Calculated properties

Crystal; Symmetry; System; Functional; Remark; Result; lab value
Ag2CuNiO4; P2/m; Pt_Ni defect, 1 out of 4; vdW-DF; -; mean density of states in a window of roughly ±0.4 eV centred on EF 0.549 states/eV per atom; -
(11-20) C3Ta3W surface; R3m; thickness t = 7.7 Å; DFT-PBEsol; -; vacuum work function 4.15 eV; -
SSeTlY; P6_3mc; P_Se defect, 1 out of 8; DFT-HSE06; doubtful; "net μ_spin per cell 0.500 μB; maximum site-projected spin moment 0.146 μB"; -
1T-NbSe2; P-3m1; -; GFN1-xTB (tight binding); -; mean density of states in a window of roughly ±0.4 eV centred on EF 1.026 states/eV per atom; -
(100) CuIr8 surface; I4/mmm; thickness t = 8.1 Å; BEEF-vdW; doubtful: it includes the strain energy of another functional's geometry; specific surface energy 2.81 J/m2; -
GaAlSe3; R3c; (11-20) surface, 9.7 Å film; DFT-r2SCAN; doubtful: the cells may differ in a second way, such as a distortion that only some of them made, so their differences needn't come from the stated change; calculated direct band gap 1.803 eV; -
Ag7Au; P-1; -; DFT-r2SCAN; -; volume per atom 17.3 Å3/atom; -
Ca2O3Sc; Immm; -; DFT-PBEsol; -; ΘD (elastic) 707.1 K; -
F2O6P2Te; P-3; -; r²SCAN+rVV10; -; E_form -2.14 eV atom⁻¹; -
CoIrNb2; Pmn2_1; -; vdW-DF; doubtful: it includes the strain energy of another functional's geometry; energy relative to the composition-weighted average of NbCo and NbIr in their Pnma forms 7.250 meV/atom; -
ordered Hg0.25Zn0.75O; Pmn2_1; F_O defect (site 2 of 3), 1 out of 16; SevenNet-l3i5 (machine-learned potential); -; substitutional energy -1.16 eV; -
Cr6HfP4; P-6m2; As_P defect (6-fold site), 1 out of 12; DFT-r2SCAN; -; "lattice constant a 6.997 Å; unit-cell parameter c 3.416 Å; mean dopant–neighbour distance over the 6 closest atoms 2.458 Å; lattice volume change on a per-atom basis 7.107 %"; -
(0001) Fe3Ni surface; R-3m; thickness t = 5.7 Å; PBEsol+SOC; -; "mean density of states in a window of roughly ±0.2 eV centred on EF 1.124 states/eV per atom; maximum site-projected spin moment 2.951 μB; maximum absolute local orbital moment 0.073 μB"; -
BiBrILaO2; Imm2; -; SevenNet-l3i5+D3(BJ) (machine-learned potential); -; "G_Hill 19.14 GPa; Young's modulus (Voigt–Reuss–Hill average) 47.79 GPa; highest zone-center phonon frequency of the computed cell 494.1 cm⁻¹; energy relative to the composition-weighted average of LaBiO2I2 and LaBiO2Br2 in their P4mm forms 13.37 meV/atom; Hill-averaged Poisson ratio 0.248"; -
sillimanite (Al2O5Si); Pnma; As_Al defect (6-fold site), 1 out of 8; HISS; -; "calculated maximum bandgap in the neighbourhood of the Fermi energy 5.227 eV; calculated energy of the lowest unoccupied state relative to the highest occupied state 5.227 eV"; undoped Al2O5Si (Pnma): band gap = 9.1 eV (single crystal, XPS valence edge plus core-level electron energy loss onset)
TaW3S5Se3; Pm; -; rVV10; -; mean density of states in a window of roughly ±0.4 eV centred on EF 0.251 states/eV per atom; -
(101) Pt5Ti4Zn surface; P4/mmm; thickness t = 11.1 Å; vdW-DF2; -; mean density of states in a window of roughly ±0.2 eV centred on EF 0.851 states/eV per atom; -
(11-20) ordered V2Ge0.5Si0.5N surface; P-6m2; thickness t = 7.3 Å; HSE12s; -; mean density of states in a window of roughly ±0.2 eV centred on EF 0.525 states/eV per atom; -
Nb3Te8V; R-3m; sheet, 1 ML; r²SCAN+D3(BJ); not the ground state; cleavage energy 0.41 J/m2; -
Hf2Si; I4/mcm; Sn_Si defect, 1 out of 8; DFT-r2SCAN; -; "lattice constant a 6.602 Å; unit-cell parameter c 5.225 Å; mean dopant–neighbour distance over the 10 closest atoms 2.846 Å; lattice volume change on a per-atom basis 2.415 %"; -
Gd3O6Y; R-3; Al_Y defect (site 2 of 2), 1 out of 4; DFT-PBEsol; -; "net μ_spin per cell 84 μB; maximum site-projected spin moment 6.850 μB"; -
ordered LiAl0.5Ga0.5Se0.5Te1.5; P1; -; DFT-PBEsol; -; "density 4.273 g cm⁻³; mean nearest-neighbor separation 2.525 Å; lattice constant a 6.169 Å; lattice parameter b 6.290 Å; unit-cell parameter c 7.170 Å; mean bond length at the Al site for 4-fold coordination 2.565 Å"; -
AgCuScY; P4mm; Pd_Cu defect, 1 out of 8; PET-MAD-S 1.6 (machine-learned potential); -; substitutional energy -1.33 eV; -
AlCu2Sc4Zn; R-3m; V_Zn^{×} defect, periodic cell with 32 atoms; HSE12; -; mean density of states in a window of roughly ±0.4 eV centred on EF 0.476 states/eV per atom; -